DFT results

Within DFT (LDA), ordered In₀.₅Ga₀.₂₅Al₀.₂₅N in P3m1, no. 156 is found to have a calculated direct band gap of 0.533 eV.
Within mBEEF, AuCrS₂ in R3̄m, no. 166 ((101̄0)-plane biaxial strain: +1%) is found to have a highest spin moment of any atom of 3.075 μB.
Cu₂CdSiSSe₃ in Cm, no. 8 (under uniaxial strain of +1.6% in the [100] direction, other dimensions fixed) was studied in PBE0, where its minimum optical phonon frequency ω_min at the Γ point (imaginary modes negative) equals 52.36 cm-1.
Within PBEsol+SOC, TaVCr4Ga2 in I4/mmm (remark: doubtful) is found to have an electronic DOS in a window of about ±0.2 eV centered on the Fermi energy of 1.069 states/eV per atom, a highest spin moment of any atom of 1.572 μB and a maximum on-site orbital magnetic moment (absolute value) of 0.027 μB.
Within DFT-PBEsol, PtTiGeSi in Pmn2₁, no. 31 is found to have a bulk modulus K of 151 GPa.
CaS2O6 in R3 was studied in r2SCAN+D3(BJ), where its CBM effective mass equals 0.98 m0.
Within PET-MAD-S 1.6 (machine-learned potential), rubidium tetrachlorozincate (Rb₂ZnCl₄) in I4/mmm, no. 139 is found to have a formation enthalpy of -1.90 eV atom⁻¹.
Within HISS, ZrTa3Al2C2 in P3m1 is found to have an electronic DOS in a window of about ±0.2 eV centered on the Fermi energy of 0.269 states/eV per atom.
ordered Ga₀.₅Al₀.₅P in P4̄m2, no. 115 was studied in DFT (LDA), where its V/N equals 19.9 Å³/atom.
Within DFT-PBEsol, Cs₂ZnCl₅ in P4/mmm, no. 123 is found to have a V/N of 30.7 Å³/atom.
Within DFT (r2SCAN), SrCaAuSb in F4̄3m, no. 216 (under uniaxial strain of +1.5% in the [100] direction) is found to have a strain energy of 0.948 meV/atom and a uniaxial stress (tension positive) of 0.711 GPa.
MgZnO2 in C2/m (-3% uniaxial strain along [010]) was studied in PBEsol on HSE06 bands + SOC, where its electron mobility (directional average, 300 K) equals 253.8 cm2/V·s, its μe along the stress axis at 300 K equals 251.8 cm2/V·s and its average electron mobility perpendicular to the stress at 300 K equals 254.7 cm2/V·s.
Within DFT (r2SCAN), Mo2TiC3 in I4/mmm is found to have an electronic DOS in a window of about ±0.2 eV centered on the Fermi energy of 0.447 states/eV per atom.
Within DFT (r2SCAN), ordered CaS₀.₅Se₀.₅ in P4/mmm, no. 123 is found to have a static k value of 11.4.
ordered Mo₀.₇₅W₀.₂₅O₃ in Cm, no. 8 was studied in DFT-PBEsol, where its highest Γ-point phonon frequency of the simulation cell equals 1008 cm-1.
ordered Hf₀.₅Ti₁.₅SiC₃ in P3m1, no. 156 ((0001)-plane biaxial strain: +1.5%) was studied in DFT (r2SCAN) (remark: without LO-TO splitting), where its highest optical phonon frequency at Γ equals 807 cm-1.
Cs₄BeSb₂ in R3̄m, no. 166 was studied in DFT (r2SCAN), where its formation enthalpy equals -0.52 eV atom⁻¹.
Na₂LiTaO₄ in Cm, no. 8 was studied in SevenNet-l3i5 (machine-learned potential), where its G_VRH equals 25.11 GPa, its isotropic Young's modulus in the Voigt–Reuss–Hill (VRH) scheme equals 66.25 GPa, its highest Γ-point phonon frequency of the simulation cell equals 716.8 cm-1, its Poisson's ratio νH in the Hill approximation equals 0.319, its longitudinal sound velocity vl (polycrystalline) equals 4.245 km s⁻¹ and its isotropic aggregate VS equals 2.188 km s⁻¹.
Within PET-OMat-S (machine-learned potential), BeZnSi₂Sb₂P₂ in C2, no. 5 is found to have a formation enthalpy of -0.07 eV atom⁻¹.
Within HSE12s, CaMgLi in I4mm, no. 107 is found to have a V/N of 28.2 Å³/atom.
Within DFT-PBEsol, HgZn₃OTe₃ in R3m, no. 160 is found to have a calculated energy band gap of 0.00 eV.
Sn2Si3 in Cm was studied in DFT (r2SCAN), where its average distance between Sn and its 4 nearest neighbours equals 2.679 Å.
Within SevenNet-0 (machine-learned potential), NbTaC in P2₁/m, no. 11 is found to have a minimum optical phonon frequency ω_min at the Γ point (imaginary modes negative) of 117.0 cm-1.
ordered In₀.₈Ga₀.₂P₀.₂As₀.₈ in Imm2, no. 44 (under uniaxial strain of -0.8% in the [010] direction) was studied in DFT-PBEsol (remark: without LO-TO splitting), where its highest optical phonon frequency at Γ equals 313 cm-1.
Within DFT (r2SCAN), Ca₄Pt₂FeNiN₂ in I4/mmm, no. 139 is found to have an electronic DOS in a window of about ±0.4 eV centered on the Fermi energy of 0.283 states/eV per atom, a spin polarization near EF of 37.58 %, a highest Γ-point phonon frequency of the simulation cell of 829.4 cm-1, a highest spin moment of any atom of 2.224 μB and a ΔE_mix vs. P4/mmm Ca₂PtNiN and P4/mmm Ca₂PtFeN of -35.07 meV/atom.
Within DFT-PBEsol, SnGe2Si5 in Pmm2 (-1.2% biaxial strain in the (100) plane) is found to have a strain energy of 3.580 meV/atom and a ⟨σ∥⟩ (tension positive) of -2.010 GPa.
TiSnS₂Te₂ in P3m1, no. 156 was studied in HSE06+D3(BJ), where its V/N equals 23.9 Å³/atom.
Within HISS+SOC, LaRhZnGe₂ in I4̄m2, no. 119 is found to have a calculated energy band gap of 0.00 eV.
Within DFT (r2SCAN), LuYBi₂ in C2/m, no. 12 is found to have an electronic DOS in a window of about ±0.4 eV centered on the Fermi energy of 0.125 states/eV per atom and a highest Γ-point phonon frequency of the simulation cell of 158.0 cm-1.
ordered Mg₂PbSe₂.₅S₀.₅ in C2/m, no. 12 was studied in DFT (r2SCAN) (remark: doubtful), where its CBM effective mass equals 0.34 m0.
In3Te4 in R-3m (+0.5% biaxial strain in the (0001) plane) was studied in rVV10, where its calculated energy band gap equals 0.00 eV.
Within DFT (r2SCAN), wurtzite gallium phosphide ((112̄0)-plane biaxial strain: +1.5%) is found to have a V/N of 20.7 Å³/atom. Experimentally, unstrained GaP (F-43m) has a volume of 20.24 Å³/atom (diffraction).